| Compound | Space group | Case | Method | Remark | Result | observed |
|---|---|---|---|---|---|---|
| Cd6TeS3Se2 | Cm | -0.5% biaxial strain in the (001) plane | PBE | doubtful | direction-averaged hole mass m_h (harmonic mean) 0.254 m_0 | - |
| As5P3O12 | P1 | - | PBE+D3(BJ) | doubtful | direction-averaged hole mass m_h (harmonic mean) 4.180 m_0 | - |
| Ba₂Bi₂Se₅ | P3̄m1 | - | LDA | - | direction-averaged hole mass m_h (harmonic mean) 0.430 m_0 | - |
| TiSiC₂ | P3m1 | biaxial ε_∥ = +2%, (0001) plane | LDA | - | direction-averaged hole mass m_h (harmonic mean) 1.400 m_0; E(ε) − E(0) 10.65 meV per atom; mean in-plane normal stress in the tension-positive convention 7.178 GPa | - |
| ordered Rb₀.₆Na₀.₄Br | I4/mmm | biaxial ε_∥ = +4.5%, (001) plane | RPBE | - | direction-averaged hole mass m_h (harmonic mean) 2.429 m_0; E(ε) − E(0) 11.91 meV per atom; mean in-plane normal stress in the tension-positive convention 0.906 GPa | - |
| ordered MoSe₁.₅Te₀.₅ | P3m1 | biaxial ε_∥ = +0.75%, (0001) plane | PBE+D3(BJ) | - | direction-averaged hole mass m_h (harmonic mean) 1.064 m_0; E(ε) − E(0) 1.465 meV per atom; mean in-plane normal stress in the tension-positive convention 1.487 GPa | - |
| KLaSn₂O₆ | P4/mmm | +1.5% [001] uniaxial strain | PBE+D3(BJ) | doubtful | direction-averaged hole mass m_h (harmonic mean) 2.074 m_0 | - |
| ordered WSe₀.₂₅Te₁.₇₅ | P3m1 | -3% [11̄00] uniaxial strain | rev-vdW-DF2 | doubtful | direction-averaged hole mass m_h (harmonic mean) 0.640 m_0; E(ε) − E(0) 10.04 meV per atom | - |
| BaSrTi₂O₆ | P4/mmm | strained +4.5% in shear between [110] and [001] | PBEsol | doubtful | direction-averaged hole mass m_h (harmonic mean) 1.163 m_0 | - |
| MgZnCl4 | C2/m | +0.8% biaxial strain in the (100) plane | r2SCAN+D4 | doubtful | direction-averaged hole mass m_h (harmonic mean) 1.365 m_0 | - |
| 2H-WSe₂ | - | (0001) plane strained biaxially by -3%, remaining dimensions unchanged | PBEsol | doubtful | direction-averaged hole mass m_h (harmonic mean) 0.531 m_0 | WSe2 (1H monolayer, P63/mmc): hole mass 0.42 m_e (monolayer, doped, scanning SET compressibility) |
| GeSi₂N₄ | P2₁/m | biaxial ε_∥ = +0.8%, (001) plane | PBE | - | direction-averaged hole mass m_h (harmonic mean) 1.136 m_0; E(ε) − E(0) 1.712 meV per atom; mean in-plane normal stress in the tension-positive convention 3.171 GPa | - |
| SnGeSi₂O₈ | Imm2 | - | PBEsol | - | direction-averaged hole mass m_h (harmonic mean) 1.317 m_0 | - |
| Cs3CdBr5 | I4/mcm | - | LDA | doubtful | direction-averaged hole mass m_h (harmonic mean) 2.119 m_0 | - |
| W₃S₄Se₂ | - | 2D sheet, in-plane strain: -1.2%, biaxial | PBEsol | - | direction-averaged hole mass m_h (harmonic mean) 0.458 m_0; E(ε) − E(0) 4.894 meV per atom; average in-plane stress σ_2D (+ tensile, − compressive) -2.193 N/m | - |
| La₄Y₂O₉ | C2/m | biaxial ε_∥ = -0.75%, (001) plane | PBE | - | direction-averaged hole mass m_h (harmonic mean) 1.838 m_0 | - |
| Sb4S3Se3 | P21/m | -0.5% biaxial strain in the (001) plane | PBE+D3(BJ) | - | direction-averaged hole mass m_h (harmonic mean) 0.492 m_0; E(ε) − E(0) 0.355 meV per atom; mean in-plane normal stress in the tension-positive convention -0.436 GPa | - |
| Li₂PdH₄ | I4/mmm | - | LDA | - | direction-averaged hole mass m_h (harmonic mean) 1.094 m_0 | - |
| reidite (ZrSiO₄) | - | (100) plane strained biaxially by +2%, remaining dimensions unchanged | PBEsol | - | direction-averaged hole mass m_h (harmonic mean) 1.466 m_0; E(ε) − E(0) 11.75 meV per atom; mean in-plane normal stress in the tension-positive convention 9.665 GPa | - |
| BiAlO₃ | R3m | biaxial ε_∥ = +3%, (0001) plane | PBEsol | - | direction-averaged hole mass m_h (harmonic mean) 1.398 m_0; E(ε) − E(0) 21.35 meV per atom; mean in-plane normal stress in the tension-positive convention 9.820 GPa | - |
| ordered Sc₀.₆In₀.₄N | I4/mmm | - | PBE | - | direction-averaged hole mass m_h (harmonic mean) 0.545 m_0 | - |
| Rb₂Co₃S₄ | Fmmm | - | r2SCAN | doubtful | direction-averaged hole mass m_h (harmonic mean) 2.242 m_0 | - |
| Si₂ZrO₆ | Immm | - | r2SCAN | doubtful | direction-averaged hole mass m_h (harmonic mean) 3.348 m_0 | - |
| ScSnGeSbSe₅ | P3m1 | biaxial ε_∥ = -1%, (0001) plane | rVV10 | - | direction-averaged hole mass m_h (harmonic mean) 0.457 m_0; E(ε) − E(0) 1.515 meV per atom; mean in-plane normal stress in the tension-positive convention -0.941 GPa | - |